A15 Mo3Pt (Pm-3n) was studied in r2SCAN, where its magnetic moment equals 0.00 μB per atom.
CaSnO3 (Pnma) was studied in HSE06, where its volume equals 12.3 Å³ per atom. Experimentally, it has a volume of 12.42 Å³/atom (diffraction).
A (111) slab of V3Re (#225) was studied in r2SCAN, where its work function equals 3.85 eV.
Within r2SCAN, MgGa2SnN4 (#121) is found to have a volume of 12.6 Å³ per atom.
Within r²SCAN+rVV10, ZnIn3AsSe4 (P1) is found to have a least Grüneisen parameter of a zone-centre line above 50 cm⁻¹ of -0.10, a highest zone-centre line's Grüneisen parameter of 0.96, a highest Raman-active line's slope with pressure of 6.02 cm⁻¹ per GPa, a highest zone-centre line's slope with pressure of 6.02 cm⁻¹ per GPa, a highest vibration at Γ, without the longitudinal shift of 234 cm⁻¹ and a bulk modulus under hydrostatic pressure of 37 GPa.
Within r²SCAN+rVV10, a (331) slab of zinc-blende BePo (#216) (remark: may be polar) is found to have a surface energy of 0.67 J/m².
MgCdS2 (#31) was studied in HSE06, where its computed band gap equals 3.03 eV.
Within r²SCAN+rVV10, a (100) slab of Li2SiS3 (#36) is found to have an ionization energy of 6.09 eV.